First-principles data

With PBE, we obtain for the (001) surface of GeSiO4 [P21/c] (4.7 Å film) (remark: doubtful) a surface formation energy of 0.74 J m-2.
Calculations on rock salt lead sulphide with AM05 yield a G_Hill of 31.57 GPa, an isotropic Young's modulus in the Voigt–Reuss–Hill (VRH) scheme of 79.60 GPa, an elastic stiffness coefficient c11 of 137.9 GPa, an elastic stiffness coefficient c12 of 14.30 GPa, an elastic stiffness coefficient c44 of 19.42 GPa and a Hill-averaged Poisson ratio of 0.261. In the lab, PbS (Fm-3m) shows a shear modulus of 32.6 GPa (galena, 293 K), a Young's modulus of 84 GPa (cubic, 293 K, polycrystal average from single-crystal data), a C11 of 127 GPa (galena, single crystal, 298 K), a C12 of 29.8 GPa (cubic), a C44 of 24.8 GPa (cubic) and a Poisson's ratio of 0.28 (300 K, ultrasonic pulse-echo).
Calculations on Hg substituting for Ag (next to 9 Ag, 1 Bi, 3 Sb and 1 Sr) in SrAg4SbBi [R3m] (1 in 16) with PBEsol yield a density of states N(E) averaged over approximately EF ± 0.4 eV of 0.219 states/eV per atom.
Calculations on an isolated sheet of ordered In0.5Ga0.5Se with HSE06 (remark: doubtful) yield a VBM depth below vacuum of 6.57 eV.
Calculations on RhAl3 [P4/mmm, no. 123] with r2SCAN yield a density of states N(E) averaged over approximately EF ± 0.2 eV of 0.358 states/eV per atom and an average vF of 7.507 10⁵ m/s.
Calculations on D022-TiGa3 with PBE yield a density of states N(E) averaged over approximately EF ± 0.2 eV of 0.357 states/eV per atom and an average vF of 5.566 10⁵ m/s.
Calculations on Au4O3S3 [C2, no. 5] with LDA yield a Debye temperature derived from elastic moduli of 228.1 K.
Calculations on ordered InP0.6Sb0.4 [Cm, no. 8] with PBE+D3 yield a computed band gap of 0.00 eV.
With PBE, we obtain for the rock salt silver(I) chloride (001) surface [Fm-3m, no. 225] (14.0 Å slab) a VBM depth below vacuum of 5.52 eV. Experimentally, AgCl (Fm-3m) has an ionisation energy of 6 eV (photoemission threshold).
Calculations on the Ga2NAs (11-20) surface [P3m1, no. 156] (7.1 Å slab) with PET-OMat-S (machine-learned potential) yield a surface formation energy of 0.02 J m-2.
Calculations on Sb substituting for Be in BeF2 [P6222] (1 in 9) with HSE06@PBE yield a computed largest energy gap near the Fermi level of 3.041 eV, a computed HOMO-LUMO gap of 2.312 eV, a net spin magnetic moment per cell of 1 Bohr magnetons and a highest spin magnetic moment among all atomic sites of 0.351 Bohr magnetons.
Calculations on As_O (site 5 of 6) in TaNbO5 [P2/m, no. 10] (x_As = 10%) with LDA (remark: doubtful) yield a net spin magnetic moment per cell of 0.092 Bohr magnetons and a highest spin magnetic moment among all atomic sites of 0.033 Bohr magnetons.
With PBEsol, we obtain for In_Sn (next to 1 Ge and 3 Si) in ordered Sn0.5Ge0.25Si0.25 [R3m, no. 160] (1 out of 14) a unit-cell parameter a of 4.266 Å, a lattice constant c of 20.99 Å, a ⟨d⟩ from the doped site to its 4 NNs of 2.591 Å and a lattice volume change on a per-atom basis of -0.706 %.
Calculations on PdNiGe2 [P21/m] with MACE-MPA-0 (machine-learned potential) yield a B0 of 114 GPa.
Calculations on Mo_W (site 1 of 2) in gamma-tungstic oxide (1 out of 8) with HSE06@PBE (remark: doubtful: the cells may differ in a second way, such as a distortion that only some of them made, so their differences needn't come from the stated change) yield a computed largest energy gap near the Fermi level of 3.115 eV and a computed HOMO-LUMO gap of 3.115 eV. As measured, undoped WO3 (P21/c) has a band gap of 2.8 eV (approximate).
Calculations on an isolated sheet of ordered AgBr0.25Cl0.25I0.5 [I4mm, no. 107] (2L) with PBE0@PBE yield a computed band gap of 3.18 eV.
With PBE+D3(BJ), we obtain for neutral Vac_S (next to 3 Mo) in ZrMoS4 [P-6m2, no. 187] (cell size N_atoms = 24) an average outward relaxation of the first-neighbor shell around the defect of 0.011 Å and a maximum atomic displacement in the host lattice of 0.236 Å.
Calculations on neutral Vac_In (site 2 of 2) in ordered Sc0.25In0.75N [P4/mmm, no. 123] (biaxially strained by -3% in the (001) plane, supercell of 32 atoms, pure-element chemical potentials) with SevenNet-0 (machine-learned potential) yield a formation enthalpy of 0.92 eV.
With HSE06, we obtain for ordered W0.5Mo0.5Se2 [P-6m2, no. 187] (at a (0001) biaxial strain of +2.4%) a computed largest energy gap near the Fermi level of 1.305 eV and a computed HOMO-LUMO gap of 1.305 eV. Experimentally, W0.5Mo0.5Se2 (monolayer, P63/mmc) has an optical gap of 1.65 eV (monolayer, 12 K, photoluminescence).
Calculations on neutral Mn_B in manganese diboride (MnB2) [P6/mmm, no. 191] (cell size N_atoms = 24) with PBEsol yield a density of states N(E) averaged over approximately EF ± 0.4 eV of 0.485 states/eV per atom, a spin polarisation of the electronic states near the Fermi level of 1.46 %, a net spin magnetic moment per cell of 3.624 Bohr magnetons and a highest spin magnetic moment among all atomic sites of 1.923 Bohr magnetons.
With PBE+U, we obtain for MgZnO2 [P4/mmm] a computed band gap of 2.22 eV. In the lab, Mg0.5Zn0.5O (alloy) shows a band gap of 4.5 eV (film).
With PBE, we obtain for the RhCo (11-20) surface [P-6m2, no. 187] (3.9 Å slab) a magnetization M of 1.41 μB per atom.
Calculations on Sn3Si [P-4m2] with PBE yield a unit-cell parameter a of 4.487 Å and a lattice constant c of 6.385 Å.
With HSE06@PBE, we obtain for the (110) surface of Cs2Au2Br3Cl3 [Fmm2] (12.0 Å film) (remark: doubtful: the k-mesh, or the interpolation on it, may be too coarse) an EA of 5.24 eV.